First-principles data

At the SOGGA level, PbNb₂O₆ (C2/m) shows a cell volume per atom of 14.6 Å^3/atom. Experimentally, PbNb2O6 (R3m) has a volume of 13.62 Å³/atom (diffraction). According to Stillinger-Weber (force field), Cd₄HgSeTe₄ (I4̄m2) has a cell volume per atom of 32.6 Å^3/atom. At the PET-OMAD-S (machine-learned potential) level, La₂In₂TeSe₃ (Pm) shows a cell volume per atom of 27.0 Å^3/atom. According to DFT (LDA), Pb₄CdSTe₄ (R3̄m) has a cell volume per atom of 30.0 Å^3/atom. According to DFT (LDA), Mg3ZnS4 (R-3m) has a cell volume per atom of 16.8 Å^3/atom. At the hybrid DFT (HSE06) level, Sc₂Ge (P6₃/mmc) shows a cell volume per atom of 19.6 Å^3/atom. According to DFT (r2SCAN), EuNiGe3 (I4mm) has a cell volume per atom of 18.4 Å^3/atom. According to DFT-PBEsol, SrZnO₂ (Pnma) (at 8 GPa) has a cell volume per atom of 12.3 Å^3/atom. When SrZnO2 (Pnma) at ambient pressure is measured, the volume is 13.90 Å³/atom (diffraction). According to DFT (r2SCAN), BeIn₂SnAs₂P₂ (C2) has a cell volume per atom of 23.9 Å^3/atom. According to PET-MAD-S 1.6 (machine-learned potential), Hf₃Mo (Immm) has a cell volume per atom of 20.4 Å^3/atom. At the rev-vdW-DF2 level, TiNb₂WN₄ (Pmm2) shows a cell volume per atom of 10.2 Å^3/atom. According to r2SCAN+SOC, InGa₂AlN₂Sb₂ (Pm) has a cell volume per atom of 20.1 Å^3/atom. At the r2SCAN+D3(BJ)-ATM+SOC level, Au₃Zn (Cmmm) (remark: doubtful: it relaxed to a cell whose proportions differ from the given one's by over 8%) shows a cell volume per atom of 16.5 Å^3/atom. As measured, Au3Zn (Cmce) has a volume of 16.26 Å³/atom (diffraction). At the DFT (r2SCAN) level, Ti₃Mn₂Fe (P4/mmm) (-3% biaxial strain in the (001) plane) (remark: doubtful) shows a cell volume per atom of 12.9 Å^3/atom. At the r2SCAN+SOC level, SnPb₃Se₃Te (R3m) shows a cell volume per atom of 33.6 Å^3/atom. At the DFT-PBEsol level, ScMoN₃ (Ama2) (+4.5% biaxial strain in the (100) plane) shows a cell volume per atom of 13.5 Å^3/atom. According to PET-OMAD-S (machine-learned potential), Sr₂La₂Ag₂Se₅S (C2/m) has a cell volume per atom of 26.8 Å^3/atom. At the hybrid DFT (HSE06) level, CoSb2-type IrN₂ (-1.5% uniaxial strain along [100]) shows a cell volume per atom of 8.9 Å^3/atom. According to PET-OMAD-S (machine-learned potential), Na₂Cs (P6₃/mmc) has a cell volume per atom of 53.8 Å^3/atom. At the hybrid DFT (HSE06) level, Sc2GeC (R3m) shows a cell volume per atom of 16.6 Å^3/atom. According to SevenNet-0 (machine-learned potential), Mg₂Zn₃S₄Te (R3m) (+1.5% biaxial strain in the (0001) plane) has a cell volume per atom of 23.6 Å^3/atom. At the DFT (r2SCAN) level, Ba₂LiO₂Br (R3̄m) shows a cell volume per atom of 25.8 Å^3/atom. According to PET-MAD-S 1.6 (machine-learned potential), Nb₇Mo (I4/mmm) has a cell volume per atom of 17.9 Å^3/atom. According to DFT (r2SCAN), Sc₄Se₅S (Fdd2) has a cell volume per atom of 23.7 Å^3/atom. According to DFT (LDA), CdHg₂ZnTe₄ (Amm2) has a cell volume per atom of 32.1 Å^3/atom. According to DFT (r2SCAN), TiIr (Pm3̄m) has a cell volume per atom of 14.9 Å^3/atom. In the lab, TiIr (P4/mmm) shows a volume of 15.21 Å³/atom (diffraction). At the DFT (LDA) level, Pt₃Au (P6̄m2) shows a cell volume per atom of 15.3 Å^3/atom. At the AM05 level, Sc₂SiTe (R3̄m) (-1% biaxial strain in the (10-10) plane) shows a cell volume per atom of 22.1 Å^3/atom. At the HSE03+SOC level, Au₂AgZn (Cmmm) shows a cell volume per atom of 16.7 Å^3/atom. At the PBEsol+D3(BJ) level, chalcopyrite CuGaTe₂ (-3% uniaxial strain along [110]) shows a cell volume per atom of 25.5 Å^3/atom. According to DFT-PBEsol, LuAlSi₂O₇ (C2) has a cell volume per atom of 10.8 Å^3/atom. At the hybrid DFT (HSE06) level, RhSn₂ (Fm3̄m) shows a cell volume per atom of 21.1 Å^3/atom. In experiments on RhSn2 (I4/mcm), the volume is 19.25 Å³/atom (diffraction).